DFT results

Tersoff (force field) run on GeSi (Pmma), P = 2 GPa finished: volume = 21 Å³ per atom
r2SCAN+SOC run on Cu4MgNb (F-43m) finished: density of states within about 0.2 eV of the Fermi level = 0.737 states/eV per atom
LDA run on ScRhAu2 (P4/mmm) (remark: without LO-TO splitting) finished: highest zone-center phonon frequency = 237 cm⁻¹
vdW-DF2 run on Cl3GeH4N (R3), P = 1 GPa finished: computed band gap = 2.2 eV
SCAN run on Ti2MoRu9 (P-3m1) finished: density of states within about 0.4 eV of the Fermi level = 1.110 states/eV per atom
GGA-PBEsol run on Fe3N2 (I4/mmm), uniaxial strain ε = +1.5% along [100] (remark: not the ground state) finished: volume = 9 Å³ per atom
PET-OMat-S (machine-learned potential) run on AlMo4Pt3 (Amm2) finished: formation energy = -0.3 eV per atom
HSE06 run on Cd5SSeTe3 (R3m), +0.8% uniaxial strain along [0001] finished: computed smallest direct gap = 0.949 eV, energy relative to the unstrained cell = 0.370 meV/atom, uniaxial stress, positive in tension = 0.467 GPa
r²SCAN run on PdAgZn (I4mm) finished: density of states within about 0.2 eV of the Fermi level = 0.269 states/eV per atom
GGA-PBEsol run on Ag2MgSiTe4 (I-4) finished: lowest optical phonon at the zone centre (negative if imaginary) = 26.31 cm⁻¹
LDA run on Li2NaO9 (Imm2) finished: formation energy = -1.0 eV per atom
MACE-MPA-0 (machine-learned potential) run on Bi4CdSr4Zn (Cm), +1.2% equibiaxial strain in (001) finished: energy relative to the unstrained cell = 1.206 meV/atom, mean in-plane stress, positive in tension = 0.514 GPa
GGA-PBEsol run on Al4BaSr (Imm2) (remark: without LO-TO splitting) finished: highest zone-center phonon frequency = 291 cm⁻¹
GGA-PBEsol run on Ba3Fe2PbSe9 (P-3m1) finished: formation energy = -0.8 eV per atom
MACE-MPA-0 (machine-learned potential) run on Cu2GeS2Se (Imm2), +1% equibiaxial strain in (001) finished: volume = 20 Å³ per atom
GGA-PBEsol run on La2N3Zr (P-3m1) finished: elastic constant C33 = 331.4 GPa, elastic constant C44 = 110.3 GPa, Drude plasma energy (mean over directions) = 4.749 eV, Drude plasma energy (in the basal plane) = 4.830 eV, Drude plasma energy (along c) = 4.581 eV, resistivity times mean free path, ρλ (mean over directions) = 16.61 10⁻¹⁶ Ω m²
GGA-PBEsol run on Al4As3In2P3 (P3m1), constrained to the Ga2Al4P3As3 lattice finished: lowest optical phonon at the zone centre (negative if imaginary) = 32.77 cm⁻¹, mean electronic relative permittivity = 9.411, long-wavelength refractive index (mean over directions) = 3.068, birefringence (extraordinary less ordinary index) = 0.113
LDA run on CuYTe2 (I-42d) finished: hole mass (harmonic mean over directions) = 1.680 m_e
PBEsol+SOC run on CoIrMnPb (F-43m), P = 12 GPa finished: density of states within about 0.2 eV of the Fermi level = 0.315 states/eV per atom, largest spin moment on one atom = 3.413 μB, largest orbital moment on one atom, in size = 0.056 μB
PET-MAD-S 1.6 (machine-learned potential) run on CuHgLiS4Si (I-4) finished: volume = 20 Å³ per atom
LDA run on AgSbSe (Pmn21) finished: volume = 24 Å³ per atom
TM run on Ge9Si7 (P3m1) finished: computed smallest direct gap = 0.411 eV
r²SCAN run on ZnHg5S2Te4 (P3m1) finished: lowest optical phonon at the zone centre (negative if imaginary) = 13.85 cm⁻¹
r2SCAN+rVV10 run on AgLiO4Sr2 (P4/mmm), uniaxial strain ε = +1.5% along [001] finished: volume = 14 Å³ per atom
r²SCAN run on LiNb2O8Ta (Cm) finished: computed band gap = 2.9 eV
r2SCAN+D4 run on Cd3In4Mg4Zn (P-43m) finished: density of states within about 0.4 eV of the Fermi level = 0.344 states/eV per atom, energy of mixing from MgZnIn and MgCdIn in the F-43m structure = -1.638 meV/atom
TM run on TaPdCu4 (F-43m) finished: formation energy = -0.1 eV per atom
LDA run on ZrZnInAl (Pmmm) (remark: without LO-TO splitting) finished: highest zone-center phonon frequency = 308 cm⁻¹
r²SCAN run on Li4S5SeSi2 (P1) finished: formation energy = -1.2 eV per atom
HSE06 run on scheelite-type lutetium vanadate (I41/a), +2.4% equibiaxial strain in (110) finished: computed band gap = 4.1 eV [lab value: LuVO4 (I41/amd): optical gap = 3.76 eV (at an unstated temperature, by optical absorption, on a single crystal)]
GGA-PBEsol run on CaGa3LiRu (R3m) finished: formation energy = -0.4 eV per atom
GGA-PBEsol run on SnZn4Se5 (Imm2) finished: mean electron effective mass = 0.69 electron masses